1. ScPt2Ga4 (space group No. 194): DFT (r2SCAN) V/N 16.9 Å³/atom
2. TaAsP (space group C2/m): DFT (r2SCAN) V/N 17.1 Å³/atom
3. PaZr5N6 (space group C2/m): DFT (r2SCAN) V/N 12.6 Å³/atom
4. CsLiBe2I4Cl2 (space group No. 1): r2SCAN+rVV10 V/N 32.5 Å³/atom
5. ZnFeO2 (space group No. 131): r2SCAN+U V/N 12.1 Å³/atom
6. DySb3Se6 (space group P21/m): r2SCAN+rVV10 V/N 26.9 Å³/atom
7. MgZn4Be3Te8 (space group No. 1): DFT (r2SCAN) V/N 26.8 Å³/atom
8. BaPt (space group No. 225): r2SCANh V/N 32.8 Å³/atom; vs experiment: BaPt (P63/mmc): volume 30.01 Å³/atom (293 K, diffraction)